DFT results

We ran r2SCAN+rVV10, harmonic on Be4GeTe5 (P3m1) and found that its lowest optical phonon at Γ (negative if imaginary) by r2SCAN is 23 cm⁻¹, its highest phonon at Γ without the LO shift by r2SCAN is 493 cm⁻¹, its lowest phonon among the waves that double the cell (negative if imaginary) by r2SCAN is 13 cm⁻¹, its most imaginary phonon (negative, or 0 if there is none) by r2SCAN is 0 cm⁻¹, its top of the phonon spectrum by r2SCAN is 523 cm⁻¹ and its mean phonon frequency by r2SCAN is 242 cm⁻¹.

When aluminium arsenide (AlAs) (Pbam) is calculated with r2SCAN+rVV10, harmonic, the lowest optical phonon at Γ (negative if imaginary) by r2SCAN is 39 cm⁻¹, the highest phonon at Γ without the LO shift by r2SCAN is 394 cm⁻¹, the lowest phonon among the waves that double the cell (negative if imaginary) by r2SCAN is 32 cm⁻¹, the most imaginary phonon (negative, or 0 if there is none) by r2SCAN is 0 cm⁻¹, the top of the phonon spectrum by r2SCAN is 409 cm⁻¹ and the mean phonon frequency by r2SCAN is 238 cm⁻¹. As measured, AlAs (zinc blende, F-43m) has a highest zone-centre phonon of 363 cm⁻¹ (Raman).

We ran r2SCAN, harmonic on ordered W0.25Mo0.75Re (Pmm2) and found that its lowest optical phonon at Γ (negative if imaginary) by r2SCAN is 87 cm⁻¹, its highest phonon at Γ without the LO shift by r2SCAN is 267 cm⁻¹, its lowest phonon among the waves that double the cell (negative if imaginary) by r2SCAN is 41 cm⁻¹, its most imaginary phonon (negative, or 0 if there is none) by r2SCAN is 0 cm⁻¹, its top of the phonon spectrum by r2SCAN is 275 cm⁻¹ and its mean phonon frequency by r2SCAN is 148 cm⁻¹.

We ran r2SCAN, harmonic on Ni3Si (Pm-3m) (element: Ni) and found that its lowest optical phonon at Γ (negative if imaginary) by r2SCAN is 211 cm⁻¹, its highest phonon at Γ without the LO shift by r2SCAN is 338 cm⁻¹, its lowest phonon among the waves that double the cell (negative if imaginary) by r2SCAN is 69 cm⁻¹, its most imaginary phonon (negative, or 0 if there is none) by r2SCAN is 0 cm⁻¹, its top of the phonon spectrum by r2SCAN is 358 cm⁻¹ and its mean phonon frequency by r2SCAN is 233 cm⁻¹.

We ran r2SCAN, harmonic on Rh3B2 (R-3c) and found that its lowest optical phonon at Γ (negative if imaginary) by r2SCAN is 105 cm⁻¹, its highest phonon at Γ without the LO shift by r2SCAN is 621 cm⁻¹, its lowest phonon among the waves that double the cell (negative if imaginary) by r2SCAN is 56 cm⁻¹, its most imaginary phonon (negative, or 0 if there is none) by r2SCAN is 0 cm⁻¹, its top of the phonon spectrum by r2SCAN is 644 cm⁻¹ and its mean phonon frequency by r2SCAN is 305 cm⁻¹.

We ran r2SCAN, harmonic on Cu7Be6 (R-3m) and found that its lowest optical phonon at Γ (negative if imaginary) by r2SCAN is 78 cm⁻¹, its highest phonon at Γ without the LO shift by r2SCAN is 765 cm⁻¹, its lowest phonon among the waves that double the cell (negative if imaginary) by r2SCAN is 56 cm⁻¹, its most imaginary phonon (negative, or 0 if there is none) by r2SCAN is 0 cm⁻¹, its top of the phonon spectrum by r2SCAN is 771 cm⁻¹ and its mean phonon frequency by r2SCAN is 314 cm⁻¹.

When Ca3MgPd2Ag (Cmcm) is calculated with r2SCAN, harmonic, the lowest optical phonon at Γ (negative if imaginary) by r2SCAN is 42 cm⁻¹, the highest phonon at Γ without the LO shift by r2SCAN is 283 cm⁻¹, the lowest phonon among the waves that double the cell (negative if imaginary) by r2SCAN is 25 cm⁻¹, the most imaginary phonon (negative, or 0 if there is none) by r2SCAN is 0 cm⁻¹, the top of the phonon spectrum by r2SCAN is 293 cm⁻¹ and the mean phonon frequency by r2SCAN is 133 cm⁻¹.

We ran r2SCAN, harmonic on Ti2Nb3Co4CuGe5 (I-4m2) and found that its lowest optical phonon at Γ (negative if imaginary) by r2SCAN is 80 cm⁻¹, its highest phonon at Γ without the LO shift by r2SCAN is 345 cm⁻¹, its lowest phonon among the waves that double the cell (negative if imaginary) by r2SCAN is 40 cm⁻¹, its most imaginary phonon (negative, or 0 if there is none) by r2SCAN is 0 cm⁻¹, its top of the phonon spectrum by r2SCAN is 348 cm⁻¹ and its mean phonon frequency by r2SCAN is 219 cm⁻¹.

We ran r2SCAN+rVV10, harmonic on (SF3)(BF4) (I23) and found that its lowest optical phonon at Γ (negative if imaginary) by r2SCAN is 39 cm⁻¹, its highest phonon at Γ without the LO shift by r2SCAN is 1187 cm⁻¹, its lowest phonon among the waves that double the cell (negative if imaginary) by r2SCAN is -2 cm⁻¹ and its top of the phonon spectrum by r2SCAN is 1211 cm⁻¹.

When SiSF8 (Cmm2) is calculated with r2SCAN+rVV10, harmonic (remark: relaxed again to a volume 12% smaller than its try's), the lowest optical phonon at Γ (negative if imaginary) by r2SCAN is 12 cm⁻¹, the highest phonon at Γ without the LO shift by r2SCAN is 1012 cm⁻¹, the lowest phonon among the waves that double the cell (negative if imaginary) by r2SCAN is -45 cm⁻¹, the most imaginary phonon (negative, or 0 if there is none) by r2SCAN is -46 cm⁻¹ and the top of the phonon spectrum by r2SCAN is 1046 cm⁻¹.

We ran r2SCAN, harmonic on disodium disilicate (Na2Si2O5) (P21) and found that its lowest optical phonon at Γ (negative if imaginary) by r2SCAN is 102 cm⁻¹, its highest phonon at Γ without the LO shift by r2SCAN is 1096 cm⁻¹, its lowest phonon among the waves that double the cell (negative if imaginary) by r2SCAN is 55 cm⁻¹, its most imaginary phonon (negative, or 0 if there is none) by r2SCAN is 0 cm⁻¹, its top of the phonon spectrum by r2SCAN is 1174 cm⁻¹ and its mean phonon frequency by r2SCAN is 458 cm⁻¹.

When CaLa3Rh4O14 (R-3m) is calculated with r2SCAN, harmonic, the lowest optical phonon at Γ (negative if imaginary) by r2SCAN is 45 cm⁻¹, the highest phonon at Γ without the LO shift by r2SCAN is 586 cm⁻¹, the lowest phonon among the waves that double the cell (negative if imaginary) by r2SCAN is 54 cm⁻¹, the most imaginary phonon (negative, or 0 if there is none) by r2SCAN is 0 cm⁻¹, the top of the phonon spectrum by r2SCAN is 607 cm⁻¹ and the mean phonon frequency by r2SCAN is 329 cm⁻¹.

We ran r2SCAN, harmonic on BeSiP2 (I-42d) and found that its lowest optical phonon at Γ (negative if imaginary) by r2SCAN is 198 cm⁻¹, its highest phonon at Γ without the LO shift by r2SCAN is 595 cm⁻¹, its lowest phonon among the waves that double the cell (negative if imaginary) by r2SCAN is 143 cm⁻¹, its most imaginary phonon (negative, or 0 if there is none) by r2SCAN is 0 cm⁻¹, its top of the phonon spectrum by r2SCAN is 617 cm⁻¹ and its mean phonon frequency by r2SCAN is 382 cm⁻¹.

We ran r2SCAN, harmonic on LiPdGe (P63/mmc) and found that its lowest optical phonon at Γ (negative if imaginary) by r2SCAN is -7 cm⁻¹, its highest phonon at Γ without the LO shift by r2SCAN is 421 cm⁻¹, its lowest phonon among the waves that double the cell (negative if imaginary) by r2SCAN is 37 cm⁻¹ and its top of the phonon spectrum by r2SCAN is 434 cm⁻¹.

We ran r2SCAN, harmonic on ScHf7Os8 (Pm-3m) and found that its lowest optical phonon at Γ (negative if imaginary) by r2SCAN is 108 cm⁻¹, its highest phonon at Γ without the LO shift by r2SCAN is 287 cm⁻¹, its lowest phonon among the waves that double the cell (negative if imaginary) by r2SCAN is 64 cm⁻¹, its most imaginary phonon (negative, or 0 if there is none) by r2SCAN is 0 cm⁻¹, its top of the phonon spectrum by r2SCAN is 287 cm⁻¹ and its mean phonon frequency by r2SCAN is 153 cm⁻¹.

We ran r2SCAN, harmonic on FeNi3B2 (Fmm2) and found that its lowest optical phonon at Γ (negative if imaginary) by r2SCAN is 120 cm⁻¹, its highest phonon at Γ without the LO shift by r2SCAN is 503 cm⁻¹, its lowest phonon among the waves that double the cell (negative if imaginary) by r2SCAN is 113 cm⁻¹, its most imaginary phonon (negative, or 0 if there is none) by r2SCAN is 0 cm⁻¹, its top of the phonon spectrum by r2SCAN is 542 cm⁻¹ and its mean phonon frequency by r2SCAN is 292 cm⁻¹.